VFeAs2 (vanadium iron arsenide) in Pmc2_1, No. 26 (spins 90° spiral) was studied in DFT-LDA, where its net spin moment equals 0.0 μ_B/atom.
Within HSE, Na3NpO4 in Fmmm is found to have a net spin moment of 0.2 μ_B/atom.
Within DFT-LDA, VMn2Ge (vanadium manganese germanide) in P4/mmm, No. 123 is found to have a net spin moment of 0.2 μ_B/atom.
Within r²SCAN, Mo4IrCoSi2 in P-4m2 is found to have a net spin moment of 0.2 μ_B/atom.
Within PBEsol+SOC, Mn5CoZn4 in P4/mmm is found to have a net spin moment of 1.7 μ_B/atom.
SrNi2O3 (strontium nickel oxide) in Cmmm, No. 65 was studied in HSE (remark: doubtful), where its net spin moment equals 0.0 μ_B/atom.
Within r²SCAN, rocksalt NpP is found to have a net spin moment of 1.9 μ_B/atom.
Within HISS, Pt2NiAgCo8 intermetallic in P2/m, No. 10 (+2% uniaxial strain along [010], other dimensions held) is found to have a net spin moment of 1.5 μ_B/atom.
CoPt2Pd2 intermetallic in I4/mmm, No. 139 (at 10 GPa) was studied in GGA-PBEsol, where its net spin moment equals 0.6 μ_B/atom.
Within HSE, BaNi4InO7 in F-43m (spins up-up-down-down) is found to have a net spin moment of 0.0 μ_B/atom.
Within r²SCAN, Fe5Zn intermetallic in P4/mmm, No. 123 is found to have a net spin moment of 2.1 μ_B/atom.
Ba2LaRhO6 (barium lanthanum rhodium oxide) in C2/m, No. 12 was studied in GGA-PBEsol, where its net spin moment equals 0.2 μ_B/atom.
Within r²SCAN, Ti4CoAu3 in P4/mmm (remark: doubtful) is found to have a net spin moment of 0.5 μ_B/atom.
Mo4Rh3Ni3 intermetallic in P3m1, No. 156 was studied in optPBE-vdW, where its net spin moment equals 0.0 μ_B/atom.
Within GGA-PBEsol, SrMnAs2 (strontium manganese arsenide) in I4/mmm, No. 139 (at 1.5 GPa) is found to have a net spin moment of 0.0 μ_B/atom.
VZrPtS6 (vanadium zirconium platinum sulfide) in P3m1, No. 156 (on the lattice of HfZrPtS6) was studied in r2SCAN+D3(BJ), where its net spin moment equals 0.1 μ_B/atom.
Hf3MnPd12 intermetallic in P4/mmm, No. 123 (+4.5% shear strain between [001] and [110]) was studied in HISS, where its net spin moment equals 0.3 μ_B/atom.
Within r2SCAN+D3(BJ), Cu2VSeO3 in Cm, No. 8 is found to have a net spin moment of 0.1 μ_B/atom.
Within LDA+U, BaMoV2O8 in P-3m1 is found to have a net spin moment of 0.2 μ_B/atom.
Rb3FeO4 in I4/mmm (on the lattice of K3FeO4) was studied in HSE (remark: doubtful: two programs disagree under PBEsol), where its net spin moment equals 0.6 μ_B/atom.
Within HISS, MnIrPt6 in I4/mmm (-1.2% biaxial strain in the (001) plane) is found to have a net spin moment of 0.3 μ_B/atom.
DyZnSi (dysprosium zinc silicide) in P-6m2, No. 187 was studied in WC, where its net spin moment equals 1.6 μ_B/atom.
InMnVF6 (indium manganese vanadium fluoride) in P312, No. 149 (-3.6% uniaxial strain along [11-20], other dimensions held) was studied in r²SCAN, where its net spin moment equals 0.8 μ_B/atom.
UCu2Si2 in P4/nmm was studied in OFR2, where its net spin moment equals 0.5 μ_B/atom. As measured, UCu2Si2 (I4/mmm) has a saturation moment per atom of 0.35 μB (single crystal, 2 K, magnetisation).